DFT results

crystal & symmetry & case & method & remark & result & experimental value \\
\hline
WTiC2 & P-6m2 & (11-20) surface, 5.4 Å film & PBE & doubtful: it includes the strain energy of another functional's geometry & E$_{surf}$ 2.2 J m⁻² & - \\
ordered Zr$_{0.5}$Ti$_{0.5}$GeSi & No. 5 & - & rSCAN & - & average DOS within approximately ±0.2 eV of the Fermi level 0.337 states/eV per atom & - \\
ordered GaSe$_{0.5}$S$_{0.5}$ & No. 160 & 2D sheet, 1 layer thick & HSE06@PBE & doubtful & valence band maximum below the vacuum level 6.7 eV & - \\
Lu & P63/mmc & (11-20) surface, 10.4 Å film & WC & - & E$_{vac}$ − E$_F$ 2.4 eV & Lu (P63/mmc): work function 3.14 eV (thermionic) \\
ordered Sn$_{0.5}$Si$_{0.5}$O$_2$(100) surface & No. 113 & 4.5 Å slab & HSE06+D3(BJ)-ATM & - & valence band maximum below the vacuum level 9.2 eV & - \\
NiW(110) surface & No. 123 & 3.7 Å slab & PBEsol & - & E$_{vac}$ − E$_F$ 4.5 eV & - \\
WMoS2Se2 & P-6m2 & - & LDA & - & calculated largest eigenvalue gap in the neighborhood of the Fermi level 0.601 eV; calculated ε(lowest unoccupied) − ε(highest occupied) 0.601 eV & WMoS2Se2 (alloy, P63/mmc): optical gap 1.74 eV (nanostructure, UV-Vis absorbance) \\
SnSi4C5 & I-4m2 & - & r2SCAN & - & calculated largest eigenvalue gap in the neighborhood of the Fermi level 1.441 eV; calculated ε(lowest unoccupied) − ε(highest occupied) 1.441 eV & - \\